Computed values

Task: estimate the PBEsol result for V₂SeS [C2/m, #12] (-1.5% [010] uniaxial strain).
Answer: mean density of states in a window of roughly ±0.2 eV centred on EF 0.992 states/eV per atom, E_strained − E_unstrained 1.808 meV atom⁻¹ and uniaxial stress σ (positive in tension) -2.587 GPa

Q: What does PBE+D3(BJ) give for Sn₂GeSiO₈ [Pm, #6] (+1.5% biaxial (001) strain at constant perpendicular cell length)?
A: The conduction-band effective mass is 0.18 m₀.

Task: estimate the PBE+D3(BJ) result for AlB₅As₆ [P6̄2m, #189].
Answer: ΔEf 0.49 eV atom⁻¹

Task: estimate the r2SCAN result for Ruddlesden-Popper Sr2SnO4 [I4/mmm] (-2% biaxial strain in the (001) plane).
Answer: computed lowest direct bandgap 4.124 eV
In experiments on unstrained Sr2SnO4 (Cmce), the optical gap is 4.6 eV (roughly, at an unstated temperature, by optical absorption).

Q: What does PBEsol give for rock-salt SnSe [Fm-3m]?
A: The B0 is 56 GPa.
Experimentally, SnSe (alpha-SnSe, GeS type, orthorhombic Pnma) has a bulk modulus of 31.1 GPa (synchrotron powder XRD in DAC).

Task: estimate the PET-OMAD-S (machine-learned potential) result for TiWO₅ [Pmn2₁, #31] (-1.2% biaxial strain parallel to (001)).
Answer: E_strained − E_unstrained 3.214 meV atom⁻¹ and mean biaxial stress (tension positive) -3.369 GPa

Q: What does LDA give for HfW₂VN₂ [P4mm, #99] (P = 2 GPa)?
A: The ΔV/V is -0.608 %.

Q: What does PBEsol give for Sn [Imma]?
A: The volume per atom is 26.7 Å^3/atom.
In the lab, Sn (I41/amd) shows a volume of 27.06 Å³/atom (298 K, diffraction).

Q: What does rev-vdW-DF2 give for mercuric telluride (HgTe) [P3₂21, #154] (P = 1 GPa)?
A: The volume per atom is 31.0 Å^3/atom.
In the lab, HgTe (F-43m) at ambient pressure shows a volume of 33.70 Å³/atom (diffraction).

Q: What does PBE give for Zr₂Al [I4/mcm, #140]?
A: The mean density of states in a window of roughly ±0.2 eV centred on EF is 1.089 states/eV per atom.

Q: What does PBE give for Al2NP [P3m1] (-1.2% biaxial strain in the (0001) plane)?
A: The volume per atom is 15.2 Å^3/atom.

Q: What does PBE give for Rb₂Sn₂O₅ [P4/mmm, #123]?
A: The ΔEf is -1.45 eV atom⁻¹.

Q: What does PBE+D3(BJ) give for TaWS₄ [P6̄m2, #187] (+1.5% biaxial strain parallel to (0001))?
A: The lattice constant a is 3.276 angstrom, the length of lattice vector c is 11.99 angstrom, the D_calc is 7.345 g/cc, the avg. NN distance rNN is 2.447 angstrom, the minimum distance from Ta to its nearest neighbors is 2.461 angstrom and the distance from Ta to its farthest first-shell neighbor is 2.461 angstrom.

Task: estimate the HSE06 result for SnGe₂S₃ [P4/mmm, #123] (remark: doubtful: the step to a band edge, which was taken from another method's bands, may not hold here).
Answer: computed E_gap 0.00 eV

Task: estimate the PBE result for FeNi₂ [I4/mmm, #139] (+2.4% biaxial strain parallel to (001)).
Answer: total magnetic moment per atom 1.27 μB per atom
Measurements on unstrained FeNi2 (alloy, Fm-3m) find a saturation moment per atom of 1.444 μB (2 K, SQUID).

Task: estimate the PBEsol result for Pd₃Cu₃Sn₂ [R3̄m, #166].
Answer: mean density of states in a window of roughly ±0.2 eV centred on EF 0.343 states/eV per atom

Task: estimate the PBE result for NbWV₂O₈ [P2/m, #10] (+1.5% strain along the [100] axis, no transverse cell relaxation).
Answer: total magnetic moment per atom 0.34 μB per atom

Task: estimate the r2SCAN result for GeSi₇C₈ [P3m1, #156].
Answer: ΔEf -0.26 eV atom⁻¹

Q: What does PBEsol give for SiGe [Pmma, #51]?
A: The volume per atom is 21.3 Å^3/atom.

Q: What does LDA give for FePtCo₆ [P4/mmm, #123]?
A: The total magnetic moment per atom is 1.49 μB per atom.

Task: estimate the PBE result for B4N2AsP [P1].
Answer: volume per atom 10.4 Å^3/atom

Q: What does PBEsol give for Sc₂ZrO₅ [Cmc2₁, #36]?
A: The D_calc is 4.066 g/cc, the avg. NN distance rNN is 2.032 angstrom, the lattice constant a is 3.940 angstrom, the cell parameter along the b axis is 10.39 angstrom, the length of lattice vector c is 10.42 angstrom and the mean bond length between the Zr site and its 6 nearest neighbours is 2.098 angstrom.

Q: What does PET-OMat-S (machine-learned potential) give for cubic double perovskite Cs₂InSbBr₆ (-2% biaxial strain parallel to (111))?
A: The E_strained − E_unstrained is 0.905 meV atom⁻¹ and the mean biaxial stress (tension positive) is -0.196 GPa.

Task: estimate the TPSS result for W₃TiSi₅ [Cm, #8].
Answer: mean density of states in a window of roughly ±0.2 eV centred on EF 0.388 states/eV per atom

Q: What does Stillinger-Weber (force field) give for CdHg₄S₅ [R3m, #160] (remark: without LO-TO splitting)?
A: The ω_max(Γ) is 368 1/cm.

Task: estimate the r2SCAN result for AlBN₂ [P4̄m2, #115] (remark: doubtful).
Answer: mh* (harmonic average over directions) 0.717 m₀

Task: estimate the HSEsol result for ZrTi₃O₈ [P2, #3] (P = 15 GPa).
Answer: computed E_gap 4.11 eV

Q: What does PET-OMat-S (machine-learned potential) give for rock salt sodium fluoride?
A: The volume per atom is 12.9 Å^3/atom.
As measured, NaF (Fm-3m) has a volume of 12.49 Å³/atom (341 K, diffraction).

Q: What does PBEsol0 give for zinc blende cadmium selenide (-1.5% biaxial strain parallel to (111))?
A: The computed lowest direct bandgap is 1.778 eV.
In the lab, unstrained CdSe (sphalerite, F-43m) shows a band gap of 1.7 eV (300 K, direct).

Q: What does PBE+D3(BJ) give for SnPtS₄ [P3̄m1, #164] (-1% biaxial strain parallel to (0001))?
A: The volume per atom is 20.0 Å^3/atom.

Q: What does LDA give for BaSrZr₂O₆ [Amm2, #38]?
A: The computed E_gap is 3.20 eV.

Task: estimate the PBEsol result for cristobalite-like boron phosphate (+2.25% biaxial (001) strain at constant perpendicular cell length).
Answer: computed E_gap 7.20 eV